Computed values

formula; space group; system; experimental value; functional; remark; result
NbCuAl; Amm2; -; -; DFT (r2SCAN); -; phonon-limited electrical resistivity at room temperature in the lowest-resistivity direction 38.74 uOhm cm
columbite-type zinc metavanadate; -; -; ZnV2O6 (C2/m): highest zone-centre phonon 914 cm⁻¹ (powder, Raman); r²SCAN+U; without LO-TO splitting; maximum zone-center phonon frequency (no LO-TO splitting) 931 cm^-1
cubic Re2Nb3C(310); P4_132, cubic; -; -; DFT (r2SCAN); -; surface energy per unit area 2.71 J/m^2
Li4Ba3Bi4; Immm; -; -; DFT (r2SCAN); -; "rms Fermi velocity 3.66 10⁵ m/s; plasma energy along the a direction 1.06 eV; plasma frequency for light polarized along b 1.80 eV; unscreened plasma frequency along c 0.47 eV"
orthorhombic InCuSeS; I2_12_12_1, orthorhombic; temperature: 300, mass of: In, mass: 27.0; -; Boltzmann equation in r²SCAN, with In's mass set to 27; -; "relative coherence contribution to the lattice thermal conductivity at room temperature (BTE, r2SCAN, one element's mass changed) 2.59 %; Γ_4ph/Γ_total of heat-carrying phonons at room temperature (r2SCAN, BTE, mass of one element changed) 14.3 %; κ-weighted median phonon MFP at room temperature with mass substitution on one element (Boltzmann transport, r2SCAN meta-GGA) 149.8 nm; lattice thermal conductivity along the a axis at room temperature from the Boltzmann transport equation in r2SCAN with the atomic mass of one element changed 4.36 W/mK; r2SCAN lattice thermal conductivity κ_lat in the b direction at room temperature from the Boltzmann transport equation with one element's mass altered 4.58 W/mK; lattice thermal conductivity along the c axis at room temperature (BTE, r2SCAN, one element's mass modified) 4.34 W/mK"
Cu2ZnSiTe2S2; C2; -; -; DFT (r2SCAN); -; κL along the highest-κ direction at room temperature (r2SCAN, BTE) 6.11 W/mK
Ca3ZnAl; Cmcm; -; -; DFT (r2SCAN); -; "Ep,mid/Ep,max of the three principal plasma energies 0.78; solar absorptivity of a planar surface 31 %; negative of the ratio of the real to the imaginary part of the permittivity at 1550 nm 0.57; power reflection coefficient at 1550 nm 78 %; ΔR between polarizations at 1550 nm 8 points"
monoclinic Cd2Ge2AsP3; C2, monoclinic; -; -; hybrid DFT (HSE06); -; magnetic moment 0.00 μ_B/atom
Li3PdH2; P-3m1; -; -; DFT (r2SCAN); -; volume per atom 9.9 Å³ per atom
orthorhombic ordered Mg0.2Zn0.8O(100); Cmc2_1, orthorhombic; -; -; DFT (r2SCAN); -; surface energy per unit area 1.20 J/m^2
chalcopyrite copper aluminum selenide; -; donors: 5, acceptors: 5, bias: 0.3, share: 33; -; HSE06's form (at 33% exact exchange) with spin-orbit coupling; -; "calculated Eg^dir − Eg 0.00 eV; conduction-band density of states mass md* on the n-type side 0.19 m0"
rhombohedral Al6PtGd2Si4(10-17); R-3m, rhombohedral; -; -; DFT (r2SCAN); -; electron work function 3.80 eV
rhombohedral SiAs2Te4; R-3m, rhombohedral; -; -; vdW-DF3-opt2; -; "theoretical density 6.10 g/cm3; energy above the convex hull of competing phases 64 meV/atom; Fermi-level density of states 0.05 per eV per atom"
cubic V4Mn3GdO12; Im-3, cubic; -; -; r²SCAN+U; -; "theoretical density 5.78 g/cm3; energy above the convex hull of competing phases 40 meV/atom"
calcium ferrite-type magnesium aluminium oxide; -; -; MgAl2O4 (spinel, Fd-3m): formation enthalpy -2300.3 kJ/mol, or -3.4059 eV/atom (298 K, internally consistent dataset, optimised value); DFT (r2SCAN); -; E_form -3.16 eV/atom
triclinic TaTiSbO6; P-1, triclinic; -; -; r²SCAN with the gap of HSE06, with independent particles; -; "extinction coefficient k of the film at 365 nm 0.00; real part of the film's complex refractive index at 365 nm 2.60"